GaAl2Sb3 (space group Imm2) by DFT-PBE => crystal density 4.495 g/cm^3, mean nearest-neighbour (NN) spacing 2.692 Å, a-axis lattice constant 4.402 Å, unit-cell edge length b 13.20 Å, lattice constant c 6.217 Å, mean distance between the antimony site and the 4 closest atoms 2.694 Å
C$_{3}$NNb$_{4}$ (space group No. 25) by LAK => density of electronic states g(E) within roughly 0.4 eV on either side of the Fermi level 0.611 states/eV per atom
MnAs (space group F-43m) by DFT (LDA) => volume per atom 19 Å³/atom; vs measured: MnAs (Pnma): volume 16.73 Å³/atom (diffraction)
NiCuIn (space group P3m1) by SevenNet-l3i5 (machine-learned potential) => ΔH$_{f}$ 0.0 eV atom⁻¹
AlAuO$_{3}$ (space group No. 15) by WC => computed E$_{g}$^dir 1.688 eV
hafnium(IV) sulfide (HfS$_{2}$) (space group No. 164), lattice fixed to that of HfSe$_{2}$ by DFT (LDA) => CBM effective mass 0.65 m₀
CoNiSb$_{2}$Si$_{2}$ (space group No. 160) by MACE-MPA-0 (machine-learned potential) => C$_{44}$ 40.70 GPa
trigonal Se (space group P3221) by PBE+D3(BJ) => crystal density 5.419 g/cm^3, mean nearest-neighbour (NN) spacing 2.445 Å, a-axis lattice constant 4.041 Å, lattice constant c 5.134 Å, shortest interatomic distance involving Se 2.445 Å; vs measured: density 4.8 g/cm³ (hexagonal, 300 K), a = 4.35, c = 4.96 Å (hexagonal (gray, γ), 291 K)
SSeSn, 2D sheet by PET-OMat-S (machine-learned potential) => ΔH$_{f}$ -0.4 eV atom⁻¹
rhombohedral BiHg2Br (space group R-3m), at a pressure of 6 GPa by DFT-PBEsol => computed bandgap 0.0 eV
InN$_{2}$Y (space group No. 8), +3.6% biaxial strain parallel to (010), zero out-of-plane strain by DFT-PBEsol => CBM effective mass 0.13 m₀
MgIn2Se4 (space group R-3m) by DFT (LDA) => ΔE (vs. I$\bar{4}$2d phase) -40.35 meV per atom